{"compound": "GaAl₆NAs₆", "space_group": "Cm, no. 8", "system": "ε_[100] = +1.2%, uniaxial", "method": "HSE06", "calculated minimum direct energy gap [eV]": 1.040}
{"compound": "Sr2CuGaO3S", "space_group": "P4/nmm", "method": "HSE06", "calculated minimum direct energy gap [eV]": 2.042, "directionally averaged hole effective mass (harmonic mean) [m_e]": 0.979, "measured": "band gap = 2.43 eV (powder, diffuse reflectance)"}
{"compound": "C6H12Cl2HgN4Se3", "space_group": "P-1", "method": "rVV10", "remark": "doubtful: it relaxed to a cell whose proportions differ from the given one's by over 8%", "calculated minimum direct energy gap [eV]": 1.753}
{"compound": "C₁₀H₁₂P₂O₄", "space_group": "P1̄, no. 2", "system": "at a pressure of 2 GPa", "method": "HSE06+D3", "calculated minimum direct energy gap [eV]": 4.569, "directionally averaged hole effective mass (harmonic mean) [m_e]": 1.803}
{"compound": "GaAlSTeSe", "space_group": "P1", "system": "-1.5% biaxial strain in the (100) plane, other dimensions held", "method": "B3PW91", "calculated minimum direct energy gap [eV]": 3.208, "median of the energy distribution of optical transitions [eV]": 6.450}
{"compound": "BeCaO₂", "space_group": "I4̄2d, no. 122", "system": "ε_biax = +0.5% in the (001) plane", "method": "revTPSS", "calculated minimum direct energy gap [eV]": 4.862}
{"compound": "PbB₂SnO₆", "space_group": "R3̄, no. 148", "method": "HSE06", "calculated minimum direct energy gap [eV]": 5.601, "directionally averaged hole effective mass (harmonic mean) [m_e]": 1.791}
{"compound": "Hf₃ZrO₈", "space_group": "Amm2, no. 38", "system": "ε_biax = +2% in the (001) plane", "method": "HSE06", "calculated minimum direct energy gap [eV]": 5.795}
{"compound": "cubic potassium hexachlorostannate(IV)", "space_group": "Fm3̄m, no. 225", "method": "HSE03", "calculated minimum direct energy gap [eV]": 3.515}
{"compound": "SrAl₂ZrO₆", "space_group": "R32, no. 155", "method": "r²SCAN+rVV10", "calculated minimum direct energy gap [eV]": 3.996}
{"compound": "MgAu₂F₈", "space_group": "I422, no. 97", "method": "HSE06", "remark": "doubtful: two programs disagree under PBEsol", "calculated minimum direct energy gap [eV]": 3.889}
{"compound": "CsPbI3", "space_group": "Cmcm", "method": "B1WC", "calculated minimum direct energy gap [eV]": 3.241}
{"compound": "face-centered cubic argon", "system": "at a pressure of 3 GPa", "method": "HSE06+D3", "calculated minimum direct energy gap [eV]": 10.74, "measured": "Ar (Fm-3m) at ambient pressure: band gap = 14.2 eV (exciton series limit in absorption and reflection)"}
{"compound": "NiMoF₆", "space_group": "R3̄, no. 148", "system": "ε_[0001] = +2.4%, uniaxial", "method": "HSE06", "calculated minimum direct energy gap [eV]": 2.345, "largest single-site spin moment (m_max) [μB]": 1.806, "strain-induced change in total energy [meV atom⁻¹]": 1.408, "applied uniaxial stress (σ > 0 for tension) [GPa]": 1.454}
{"compound": "CuZn₂GaTe₄", "space_group": "I4̄2m, no. 121", "method": "HSE06", "calculated minimum direct energy gap [eV]": 1.683}
{"compound": "PbSnO₃ (lead metastannate)", "space_group": "I4/m, no. 87", "system": "at a pressure of 5 GPa", "method": "HSE06", "calculated minimum direct energy gap [eV]": 2.934, "measured": "PbSnO3 (Fd-3m) at ambient pressure: band gap = 2.8 eV (powder, UV-vis diffuse reflectance)"}
{"compound": "KTlCdHfS₄", "space_group": "I222, no. 23", "method": "r²SCAN", "calculated minimum direct energy gap [eV]": 3.145}
{"compound": "BeHg₃S₄", "space_group": "P4̄3m, no. 215", "method": "HSE06", "calculated minimum direct energy gap [eV]": 1.529, "directionally averaged hole effective mass (harmonic mean) [m_e]": 0.861, "median of the energy distribution of optical transitions [eV]": 6.022}
{"compound": "CdAlNO", "space_group": "Pmc2₁, no. 26", "system": "fixed ZnAlNO cell", "method": "LAK", "calculated minimum direct energy gap [eV]": 2.767}
{"compound": "C38H22", "space_group": "P21/c", "method": "r²SCAN+D4", "calculated minimum direct energy gap [eV]": 1.477}
{"compound": "BaLuCuTe3", "space_group": "Cmcm", "method": "HSE06", "calculated minimum direct energy gap [eV]": 1.546, "median of the energy distribution of optical transitions [eV]": 4.932}
{"compound": "LiSb₃O₄Cl₂", "space_group": "Amm2, no. 38", "method": "HSE06", "calculated minimum direct energy gap [eV]": 3.489, "Hill-averaged shear modulus G_H [GPa]": 26.57, "aggregate Young's modulus Y (VRH) [GPa]": 67.71, "Poisson's ratio (Hill)": 0.274, "longitudinal acoustic velocity (polycrystalline average) [km s⁻¹]": 4.093, "transverse wave speed c_T in a polycrystalline solid [km s⁻¹]": 2.283}
{"compound": "AgZn₂GaO₄", "space_group": "I4̄2m, no. 121", "system": "at a pressure of 16 GPa", "method": "HSEsol", "calculated minimum direct energy gap [eV]": 2.261}
{"compound": "Sn2TiS2Se4", "space_group": "P3m1", "method": "HSE06+D3", "calculated minimum direct energy gap [eV]": 0.876}